formula & space group & case & measured & functional & result \\
\hline
Ta3Mo5 & Pmmm & - & - & GGA-PBEsol & formation energy -0.12 eV per atom \\
beta-NiGa & - & - & formation enthalpy = -91 kJ/mol (B2) & GGA-PBE & formation energy -0.36 eV per atom \\
ThGa$_{2}$ & No. 191 & ε$_{biax}$ = +0.75% in the (0001) plane & - & PET-OMat-S (machine-learned potential) & E(ε) − E(0) 1.414 meV atom⁻¹; average of the two in-plane principal stresses (tension taken as positive) 1.310 GPa \\
TaWC2 & C2/m & -2.25% biaxial strain in the (001) plane & - & AM05 & DOS near E$_{F}$ (about ±0.2 eV) 0.356 states/eV per atom \\
SnGe2N4 & Imma & +1% biaxial strain in the (001) plane & - & GGA-PBEsol & volume per atom 11.2 A^3/atom \\
Sc$_{2}$PI$_{3}$ & No. 123 & - & - & r²SCAN & DOS near E$_{F}$ (about ±0.2 eV) 0.386 states/eV per atom \\
MnVSb$_{2}$ & No. 164 & - & - & GGA-PBE & formation energy -0.01 eV per atom \\
Pb$_{2}$Ti$_{2}$N$_{3}$F$_{3}$ & No. 47 & - & - & r²SCAN & volume per atom 13.1 A^3/atom \\
Si$_{3}$Sb$_{4}$ & No. 173 & - & - & SevenNet-0 (machine-learned potential) & formation energy 0.35 eV per atom \\
HfTaC$_{2}$ & No. 166 & - & - & r²SCAN & DOS near E$_{F}$ (about ±0.2 eV) 0.262 states/eV per atom; mean carrier speed at the Fermi energy 7.920 10⁵ m/s \\
Eu$_{4}$Ag$_{3}$InAs$_{4}$ & No. 187 & - & - & MACE-MPA-0 (machine-learned potential) & volume per atom 25.0 A^3/atom \\
Mg3ZnSe4 & P3m1 & - & - & HSE & calculated energy gap 3.06 eV \\
TiSnSe4 & Imma & -0.75% biaxial strain in the (001) plane & - & GGA-PBEsol & DOS near E$_{F}$ (about ±0.4 eV) 0.365 states/eV per atom; E(ε) − E(0) 0.776 meV atom⁻¹; average of the two in-plane principal stresses (tension taken as positive) -0.563 GPa \\
Hf2PtCu & P4/mmm & - & - & SevenNet-l3i5 (machine-learned potential) & C$_{44}$ 46.43 GPa; Poisson's ratio from the Hill-averaged bulk and shear moduli 0.403; polycrystalline longitudinal sound velocity 3.656 km s⁻¹; aggregate shear-wave velocity V$_{S}$ 1.475 km s⁻¹; Debye temperature Θ$_{D}$ from the average sound velocity 190.6 K \\
ordered Mg$_{0.5}$Zn$_{0.5}$O & No. 31 & ε$_{biax}$ = +1.6% in the (001) plane & - & GGA-PBE & softest optical mode frequency at q = 0 (negative if unstable) 115.1 cm-1; average high-frequency dielectric constant 3.749; mean long-wavelength refractive index 1.936 \\
TiSeTe & No. 187 & constrained to the MoSeTe lattice & - & GGA-PBE & DOS near E$_{F}$ (about ±0.2 eV) 0.658 states/eV per atom \\
ordered Cd$_{0.5}$Zn$_{0.5}$Se$_{0.5}$Te$_{0.5}$ & No. 160 & ε$_{biax}$ = +0.8% in the (0001) plane & - & Stillinger-Weber (force field) & E(ε) − E(0) 1.063 meV atom⁻¹; average of the two in-plane principal stresses (tension taken as positive) 0.765 GPa \\
WPt6Al6 & Cm & -1% biaxial strain in the (001) plane & - & PET-OMat-S (machine-learned potential) & volume per atom 16.2 A^3/atom \\
3R-CuRhO$_{2}$ & - & under uniaxial strain of +1.6% in the [1$\bar{1}$00] direction & unstrained CuRhO2 (R-3m): volume = 11.71 Å³/atom (diffraction) & r²SCAN & volume per atom 11.8 A^3/atom \\
Sn$_{4}$C$_{3}$Ge & No. 160 & ε$_{biax}$ = +2.4% in the (0001) plane & - & WC & DOS near E$_{F}$ (about ±0.2 eV) 0.148 states/eV per atom \\
CuAu-ordered Al$_{0.5}$Ga$_{0.5}$N & - & - & - & RPBE & calculated energy gap 2.70 eV \\
ordered Mg$_{0.5}$Zn$_{0.5}$Sn$_{2}$O$_{5}$ & No. 38 & - & - & r²SCAN & calculated energy gap 2.02 eV \\
w-aluminum nitride & - & under uniaxial strain of +0.5% in the [1$\bar{1}$00] direction & unstrained AlN (adamantine, P63mc): band gap = 6.2 eV (300 K) & GGA-PBEsol & calculated E$_{g}$ (direct) 4.076 eV \\
ordered GaAs$_{0.5}$Sb$_{0.5}$ & No. 156 & - & - & GGA-PBEsol & formation energy -0.17 eV per atom \\